PBE run on ordered Ga₀.₅In₀.₅Sb in P3m1, (11-20) slab, 6.6 Å thick film (remark: doubtful: it includes the strain energy of another functional's geometry) finished: E_surf = 0.29 J/m²
PBEsol run on AlGaO₃ in R32, substitutional N on the O site (site 1 of 2), sublattice concentration 1/24 finished: calculated max. energy gap near E_F = 2.785 eV, calculated energy gap between occupied and unoccupied states = 0.723 eV; vs experiment: AlGaO3 (alloy, R-3c): band gap 6.45 eV (film, XPS energy-loss onset)
PBEsol run on Bi₂In₂Eu in P-3m1, (10-10) slab, 4.6 Å thick film finished: total magnetic moment per atom = 1.41 Bohr magnetons per atom
CHGNet 0.3.0 (machine-learned potential) run on CrNaSSe in R3m, (11-20) slab, 7.4 Å thick film finished: E_surf = 0.35 J/m²
PBEsol run on CdTe, (110) film, about 9 Å thick, with S for the outermost Te finished: VBM depth below vacuum = 5.54 eV
HSE06 run on ordered Cd₀.₂₅Zn₀.₇₅O in P3m1 finished: calculated max. energy gap near E_F = 1.655 eV, calculated energy gap between occupied and unoccupied states = 1.655 eV; vs experiment: Cd0.25Zn0.75O (alloy, P63mc): band gap 2.46 eV (film, near-band-edge luminescence)
r2SCAN run on stishovite (SiO2) in P42/mnm, F substituting for O, 1 in 16 finished: substitution energy = 5.15 eV
PBEsol run on M'-TaYO₄, (0 1 0) slab, 5.4 Å thick film finished: CBM depth below vacuum = 3.05 eV
PBE run on TiSi₂, (001)-oriented film, ≈11 Å thick, Ti → Ni substitution at the outermost Ti sites finished: vacuum work function = 4.36 eV
PBE run on FeLiP in P4/nmm, substitutional Cr on the Fe site, x_Cr = 25% finished: density of states within about 0.4 eV of the Fermi energy = 0.656 states/eV per atom, spin polarization ratio near the Fermi energy = -27.38 %, total magnetic moment per cell = 1.891 μ_B, largest local spin magnetic moment μ_spin = 0.574 μ_B
PBEsol run on LiCu3O2 in R-3m, neutral O interstitial, 24-atom cell finished: displacement d_max of the most displaced host atom = 0.613 Å
LDA run on PtRbCsI₆ in F-43m finished: excess enthalpy over a mechanical mixture of Fm-3m Rb₂PtI₆ and Fm-3m Cs₂PtI₆ = 0.526 meV per atom
PBEsol run on AlIn₆PAs₆ in P1, neutral P interstitial, supercell size: 28 atoms, reference: pure elements finished: ΔE_f = 2.10 eV
PBE run on Al₂InSb₃ in P3m1, (11-20) slab, 4.5 Å thick film finished: E_surf = 0.38 J/m²
HSE06 run on Sc4InN5 in Immm, (010) surface, 4.5 Å film finished: VBM depth below vacuum = 4.37 eV
PBE run on anti-Ruddlesden–Popper Bi₂Ca₄O, (1 0 0) slab, 11.7 Å thick film (remark: doubtful: it includes the strain energy of another functional's geometry) finished: E_surf = 0.91 J/m²
PBE+D3(BJ) run on MoReS4 in Pm, sheet, 2 layers finished: average nearest-neighbor distance ⟨d_NN⟩ = 2.388 Å, thickness between the outermost atoms = 9.319 Å, mean interlayer spacing ⟨d⟩ = 6.030 Å
r2SCAN run on SnGe₄Si in P3m1, (11-20) slab, 4.1 Å film with H-terminated surfaces finished: CBM depth below vacuum = 2.97 eV
LAK run on CrVB₄ in Immm (remark: doubtful: it includes the strain energy of another functional's geometry) finished: heat of formation = -0.42 eV per atom
PBE0+D3(BJ)-ATM run on InGaZnO4 in R3m, (11-20) surface, 8.2 Å film finished: CBM depth below vacuum = 3.50 eV
PBEsol run on MoAs₂ in C2/m, (1 0 0) slab, 11.8 Å thick film finished: density of states within about 0.2 eV of the Fermi energy = 0.586 states/eV per atom
AM05 run on Hf₂CN in P4/mmm, (1 1 0) slab, 9.1 Å thick film finished: vacuum work function = 2.89 eV
PET-OMat-S+D3(BJ) (machine-learned potential) run on MgHgS2 in P-4m2 finished: atomic volume = 24.0 Å³/atom
PBE run on GaTa₂Sc₂As in F222, (1 1 0) slab, 6.8 Å thick film finished: average nearest-neighbor distance ⟨d_NN⟩ = 2.715 Å, film thickness t from the outermost nuclear positions = 5.524 Å, closest atom–atom distance = 2.638 Å